Calculated properties

Within PBE+D3(BJ), beta-tritin tetranitride(0001) surface (space group P6₃/m) (5.2 Å thick film) is found to have an electron affinity of 5.55 eV.
Within SCAN, a sheet of 3R-WS2 (space group R3m) (4 layers) (remark: doubtful) is found to have an electron affinity of 3.99 eV.
The (110) surface of zinc-blende ZnS (space group F-43m) (9.5 Å film) was studied in HSE06@PBE, where its electron affinity equals 3.24 eV. When it is measured, the electron affinity is 3.8 eV ((110) face, photoemission ionisation energy minus band gap).
A two-dimensional (2D) nanosheet of ordered SnS₁.₅Se₀.₅ (space group Cm) (thickness 1 layer) was studied in HSE06@PBE (remark: doubtful), where its electron affinity equals 5.09 eV.
Within r²SCAN, zirconium(IV) oxide(100) surface (space group Pca2₁) (13.3 Å thick film) is found to have an electron affinity of 3.48 eV. Measurements on ZrO2 (phase not stated) find an electron affinity of 2.5 eV.
4H-carbon(0001) surface (d_slab = 12.4 Å, hydrogen termination) was studied in r²SCAN, where its electron affinity equals 0.42 eV.
rock-salt lithium chloride(001) surface (12.8 Å thick film) was studied in HSE06@PBE, where its electron affinity equals 0.91 eV.
Within GGA-PBEsol, the (100) surface of LiBiSeTe (space group Pmn21) (6.7 Å film) is found to have an electron affinity of 4.26 eV.
Within GGA-PBE, rock-salt thallium monobromide(001) surface (10.2 Å thick film) is found to have an electron affinity of 2.89 eV.
KCaCO₃F(112̄0) surface (space group P6̄m2) (7.7 Å thick film) was studied in GGA-PBE, where its electron affinity equals 1.87 eV.
Within GGA-PBEsol, ordered Cd₀.₂Zn₀.₈Se(112̄0) surface (space group R3m) (8.1 Å thick film) is found to have an electron affinity of 3.98 eV.
orthorhombic magnesium silicon nitride(010) surface (16.2 Å thick film) was studied in HSE, where its electron affinity equals 2.11 eV.